Simulation summary

skippenite (Bi2Se2Te), +0.75% biaxial strain in the (0001) plane / PET-OMat-S+D3(BJ) (machine-learned potential) / atomic volume: 30.3 A^3/atom [observed: unstrained Bi2Se2Te (R-3m): volume 29.43 Å³/atom (diffraction)]
rhombohedral In2Ga2AlSb5 [R3m] / PBEsol / atomic volume: 31.1 A^3/atom
tetragonal YIrSi3 [I4mm] / HSE06 / atomic volume: 16.9 A^3/atom
Mg2ScPd3 [P4/mmm], +1.5% uniaxial strain along [110] / r2SCAN / atomic volume: 16.6 A^3/atom
HgAlInSe4 [I-4] / LDA / atomic volume: 26.0 A^3/atom
rhombohedral GaAl3N4 [R3m], at 12 GPa / vdW-DF3-opt1 / atomic volume: 10.2 A^3/atom
tetragonal KCs2BP2 [I4/mmm] / PBEsol / atomic volume: 37.7 A^3/atom
SrAg2Zn [R3m] / rMS-RPBEl / atomic volume: 25.2 A^3/atom
NaSr2LaTe4 [P2/m] / PBEsol+D3 / atomic volume: 33.7 A^3/atom
Li4Se3S [P3m1] / rev-vdW-DF2 / atomic volume: 18.8 A^3/atom
tetragonal LaYNb2O8 [I-4] / r2SCAN / atomic volume: 13.3 A^3/atom
BeZn4S5 [I-4m2] / HISS / atomic volume: 18.4 A^3/atom
trigonal Mg3Pb3Se5Te [P3m1] / HSE06 / atomic volume: 33.1 A^3/atom
Ca3SeC3 [P-6m2] / SG4 / atomic volume: 18.5 A^3/atom
rhombohedral Ga5N2As2Sb [R3m] / PET-OMAD-S (machine-learned potential) / atomic volume: 18.8 A^3/atom
zinc-blende boron nitride, +0.8% biaxial strain in the (110) plane / PBEsol / atomic volume: 6.0 A^3/atom [observed: unstrained BN (F-43m): volume 5.91 Å³/atom (diffraction)]